When holmium diboride (space group P6/mmm, No. 191) is calculated with BEEF-vdW, with its ensemble's spread, the E$_{f}$ is -0.61 eV per atom.

We ran PBE on orthorhombic calcium hydride and found that its E$_{f}$ is -0.57 eV per atom. Experimentally, it has a formation enthalpy of -181 kJ/mol.

We ran PBE+D3 on C14 Laves phase NbFe2 (space group P63/mmc) and found that its E$_{f}$ is -0.18 eV per atom. Measurements on it find a formation enthalpy of -11.1 kcal/mol (298 K).

When Zr$_{5}$Ge$_{3}$ (space group P6$_{3}$/mcm, No. 193) is calculated with PBE+D3, the E$_{f}$ is -0.88 eV per atom.

When 312 MAX phase Ti$_{3}$GeC$_{2}$ is calculated with vdW-DF3-opt2, the E$_{f}$ is -0.93 eV per atom.

We ran PBE+D3 on W10O29 (space group P2/m) (remark: D3 may have made this false) and found that its E$_{f}$ is -2.14 eV per atom. As measured, W10O29 (P2/m) has a formation enthalpy of -16200 kJ/mol for W20O58 (monoclinic).

When orthorhombic dimolybdenum carbide is calculated with vdW-DF-cx, the E$_{f}$ is -0.20 eV per atom. In the lab, it shows a formation enthalpy of -52.3 kJ/mol, or -0.181 eV/atom (orthorhombic, 298 K).

When grossite calcium dialuminate is calculated with r²SCAN+D3, the E$_{f}$ is -3.34 eV per atom. Experimentally, it has a formation enthalpy of -4004 kJ/mol (298 K).

We ran PBE0 on Eu$_{2}$ZnGe$_{2}$OS$_{6}$ (space group P-42$_{1}$m, No. 113) and found that its E$_{f}$ is -1.38 eV per atom.

We ran r²SCAN+D3 on CrSi (space group P213) and found that its E$_{f}$ is -0.22 eV per atom. Experimentally, CrSi (P213) has a formation enthalpy of -53.3 kJ/mol, or -0.276 eV/atom (298 K, Knudsen effusion mass spectrometry).

We ran RPBE on Nb5Si3 (space group I4/mcm) and found that its E$_{f}$ is -0.67 eV per atom. Measurements on it find a formation enthalpy of -452.2 kJ/mol.

When chromium germanium carbide MAX phase is calculated with rVV10, the E$_{f}$ is 0.01 eV per atom.

When iron trigallide (space group P4$_{2}$/mnm, No. 136) is calculated with HSE06, the E$_{f}$ is 0.05 eV per atom. Experimentally, it has a formation enthalpy of -99.2 kJ/mol, or -0.257 eV/atom (powder, 298 K, direct synthesis calorimetry).

We ran r²SCANh on zircon-type scandium phosphate and found that its E$_{f}$ is -3.20 eV per atom.

We ran PBE0 on Mn$_{3}$B$_{4}$ (space group Immm, No. 71) and found that its E$_{f}$ is -0.12 eV per atom. In the lab, it shows a formation enthalpy of -236.4 kJ/mol (orthorhombic, 298 K).

When chalcopyrite cadmium silicon arsenide is calculated with PBE+D3, the E$_{f}$ is -0.08 eV per atom. In experiments on CdSiAs2 (I-42d), the formation enthalpy is -74.5 kJ/mol, or -0.193 eV/atom.